Simulation summary

1. ReSnSe4 (space group P-6m2), [11-20], [1-100] shear strain component = +2.4%: r²SCAN+rVV10 DOS within ~0.2 eV of EF 0.448 states/eV per atom
2. Ru3Ta3Ge2Si (space group P-6): DFT-PBEsol volumetric mass density 12.60 g/cm³, nearest-neighbor distance averaged over all atoms 2.508 Å, unit-cell parameter a 6.377 Å, unit-cell parameter c 3.816 Å, average Ru-site bond length (12 nearest neighbors) 2.760 Å
3. AgAsS2 (space group R-3m): DFT-PBE cell volume per atom 19.2 Å³ per atom; vs measured: AgAsS2 (R-3): volume = 21.44 Å³/atom (diffraction)
4. VBiBa2O6 (space group Pm): MACE-MPA-0 (machine-learned potential) min. optical phonon freq. at Γ (imag. as negative) 55.92 cm⁻¹
5. IrCo3Si4 (space group R3): GFN1-xTB (tight binding) stiffness matrix element C44 67.54 GPa, Poisson's ratio (Voigt–Reuss–Hill average) 0.336, speed of sound (longitudinal, polycrystalline) 5.635 km/s, speed of sound (shear waves, polycrystal) 2.802 km/s, Debye temperature from elastic constants 404.9 K
6. Mg6S5Se (space group P3m1): WC theoretical minimum direct energy gap 2.632 eV
7. CoScLa2O6 (space group P4/mmm), at p = 3 GPa: DFT-PBEsol DOS within ~0.2 eV of EF 0.376 states/eV per atom, spin polarization near EF -81.87 %, maximum spin magnetic moment on a single atom 1.103 Bohr magnetons
8. AlInSc2N4 (space group P2/m): SevenNet-l3i5 (machine-learned potential) isotropic shear modulus μ (Hill approximation) 83.06 GPa, Hill-averaged Young's modulus 216.8 GPa, Poisson's ratio (Voigt–Reuss–Hill average) 0.305, speed of sound (longitudinal, polycrystalline) 7.468 km/s, speed of sound (shear waves, polycrystal) 3.958 km/s, Debye temperature from elastic constants 587.5 K